Calculated properties

At the rVV10 level, TiHf2Sb (space group P4/mmm) shows a volume of 21.1 Å³/atom. At the r²SCAN+D3(BJ) level, beryllium monoxide (space group F-43m) (at 8 gigapascals) shows a volume of 6.7 Å³/atom. When BeO (P63mc) at ambient pressure is measured, the volume is 6.90 Å³/atom (diffraction). At the HSE level, Ni4VNb (space group Cmmm) shows a volume of 12.1 Å³/atom. At the GGA-PBEsol level, lanthanum indium oxide (space group P63/mmc) shows a volume of 15.5 Å³/atom. When LaInO3 (Pnma) is measured, the volume is 13.97 Å³/atom (295 K, diffraction). According to GGA-PBEsol, SrYF5 (space group P-1) has a volume of 16.7 Å³/atom. At the r²SCAN level, ZnBeTe2 (space group P3m1) shows a volume of 25.6 Å³/atom. According to SevenNet-0 (machine-learned potential), hcp aluminium (uniaxial strain ε = -0.8% along [0001]) has a volume of 16.4 Å³/atom. When unstrained Al (Fm-3m) is measured, the volume is 16.60 Å³/atom (diffraction). According to HSE, Zn2AgPd2Ca (space group P-3m1) has a volume of 18.6 Å³/atom. According to r²SCAN+rVV10, Ir2PdSi2 (space group P-3m1) has a volume of 14.4 Å³/atom. According to HISS, Cu2O (space group Pn-3m) (at 4 GPa) has a volume of 12.6 Å³/atom. Experiment gives Cu2O (Pn-3m) at ambient pressure a volume of 12.96 Å³/atom (diffraction). At the PBEsol+D3(BJ) level, SnCsF2Br (space group Cm) shows a volume of 27.1 Å³/atom. According to GGA-PBEsol, Ca2PtNi3 (space group R-3m) has a volume of 15.6 Å³/atom. At the HSE level, Mg3HgSTe3 (space group Amm2) shows a volume of 31.3 Å³/atom. According to revTPSS, InTaO4 (space group Cmmm) (+4.5% biaxial strain in the (001) plane) has a volume of 13.4 Å³/atom. Experiment gives unstrained InTaO4 (P2/c) a volume of 11.98 Å³/atom (diffraction). At the HSE level, GePbSi3C4Sn (space group P1) shows a volume of 14.4 Å³/atom. At the LDA level, CuTaHf (space group P4/mmm) shows a volume of 16.5 Å³/atom. According to HISS, Zn2AgLi (space group Fm-3m) has a volume of 15.1 Å³/atom. At the HSE level, NbSi4C2Ge3 (space group Imm2) shows a volume of 16.4 Å³/atom. At the HISS level, BaSe2S (space group P-421m) (-1% uniaxial strain along [100]) shows a volume of 27.8 Å³/atom. According to r²SCAN0, BeMgCsCl5 (space group P1) has a volume of 28.6 Å³/atom. According to r²SCAN-L, SnTi2 (space group P63/mmc) ((0001) in-plane biaxial strain of -3%) has a volume of 17.3 Å³/atom. Experiment gives unstrained SnTi2 (P63/mmc) a volume of 17.81 Å³/atom (diffraction). According to vdW-DF, iron tetranitride (space group P-1) has a volume of 7.9 Å³/atom. According to SevenNet-l3i5 (machine-learned potential), Ru4Zn2AlGe (space group P4/mmm) has a volume of 13.8 Å³/atom. According to GGA-PBEsol, Ga4V2Mg (space group I4/mmm) has a volume of 15.2 Å³/atom. According to GGA-PBEsol, ZrLi2KCsSe4 (space group P2) (uniaxial strain ε = -2% along [100]) has a volume of 29.3 Å³/atom. At the r²SCAN+SOC level, RbCsTeF6 (space group P3) shows a volume of 18.8 Å³/atom. According to SevenNet-l3i5 (machine-learned potential), Mn2GeS4 (space group I-42m) (remark: doubtful: it relaxed to a cell whose proportions differ from the given one's by over 8%) has a volume of 24.0 Å³/atom. In the lab, Mn2GeS4 (Pnma) shows a volume of 20.55 Å³/atom (diffraction). According to GGA-PBEsol, AlMnRh2 (space group P4/mmm) has a volume of 13.2 Å³/atom. According to r²SCAN+rVV10, SnPt2Ir (space group P4/mmm) has a volume of 15.8 Å³/atom. At the r²SCAN level, ruthenium monoboride (space group P63/mmc) shows a volume of 10.1 Å³/atom. According to PET-MAD-S 1.6 (machine-learned potential), Al3RhIr2Zr3 (space group P-62m) has a volume of 17.2 Å³/atom. At the HSE level, Sn2ZrY (space group Pm) shows a volume of 24.9 Å³/atom.